Calculated properties

Crystal, Space group, Case, Theory, Remark, Total magnetic moment per atom [μ_B/atom], expt.
CoNb₂O₆ (cobalt niobate), P4₂/mnm, -, DFT (LDA), -, 0.33, -
MnS (manganese sulfide), R3̄m, "-3.6% biaxial strain in the (0001) plane, other dimensions held", DFT (PBEsol), -, 0.00, -
FePd (iron palladium), R3̄m, -, DFT (PBEsol), -, 1.60, "FePd (disordered fcc, Fm-3m): saturation moment per atom = 1.5 μB (298 K, atomically disordered)"
Cr₂VAs₂I₂, C2/m, +1.6% uniaxial strain along [001], DFT (PBEsol), -, 1.27, -
Ba₂TiMnO₆, P4/mmm, -, DFT (LDA), not the ground state, 0.30, -
FeCl₂ (ferrous chloride), R3̄m, -, DFT (LDA), -, 1.33, "saturation moment per atom = 1.467 μB (single crystal, in a saturating field, 4.2 K, saturation magnetisation above the metamagnetic transition)"
LuAg₂FeO₄, C2/m, -, DFT (r2SCAN), -, 0.63, -
MnNbP₂, P3̄m1, at 1.5 GPa, rSCAN, -, 0.60, -
MnP (manganese phosphide), P6₃/mmc, -, rSCAN, not the ground state, 1.46, "MnP (Pnma): saturation moment per atom = 0.65 μB (single crystal, 0 K)"
YHfCo11, Imm2, +1.12% shear strain between [001] and [010], DFT (PBEsol), -, 1.12, -
Ni₆GaAl, P4/mmm, -, DFT (PBEsol), -, 0.18, -
NiPS₃ (nickel phosphorus trisulfide), -, 2D sheet, WC, not the ground state, 0.35, -
Fe₂Co₃Pt₃, P4mm, "+1% uniaxial strain along [100], other dimensions held", DFT (PBEsol), -, 1.46, -
Pb₂TiVO₆, P4/mmm, -, DFT (LDA), -, 0.07, -
VPtS₂Se₂, P3̄m1, -, PBE+D3(BJ), -, 0.21, -
Fe7Co, P2/m, -3% uniaxial strain along [010], DFT (r2SCAN), -, 2.47, -
SnVS2Te2, P-6m2, -, PBE+D3(BJ), -, 0.14, -
Li₂NiAlO₄, C2/m, "+1.5% biaxial strain in the (001) plane, other dimensions held", DFT (PBEsol), -, 0.12, -
MnCoSb₂As₂, Pm, +1.8% shear strain between [010] and [001], DFT (PBE), -, 0.34, -
FePt3B4, Pm, -, DFT (PBEsol), -, 0.09, -
V₆Fe₄Al₂B, Fd3̄m, -, DFT (PBE), -, 0.00, -
La₂NiTiO₆, P4/mmm, at 6 GPa, DFT (PBE), -, 0.07, -
Pb₂TiRuO₆, I4/m, +0.8% uniaxial strain along [001], DFT (r2SCAN), -, 0.20, -
CoCl₂ (cobalt chloride), -, "2D sheet, -1.5% uniaxial strain along a shortest lattice vector", DFT (PBE), -, 1.00, -
CuCo, P6̄m2, on the lattice of RhCo, DFT (PBE), -, 0.87, -
MnCo₂NiAl₄, Cmmm, -, DFT (PBE), -, 0.09, -
Bi2FeAlO6, P4/mmm, -, DFT (PBEsol), doubtful, 0.23, -
Zr₆MnTe₂, P6̄2m, -, DFT (PBEsol), -, 0.09, -
MnWSb₂, P3̄m1, -, RPBE, -, 0.80, -
FeCoPdIr, Pmmm, -, revPBE, -, 1.26, -
CdCoO3, P4/mmm, started as P4/mmm, DFT (PBE), -, 0.47, -
CrAlHfN₃, I4mm, -, SCAN, doubtful: the cell isn't fully relaxed, 0.09, -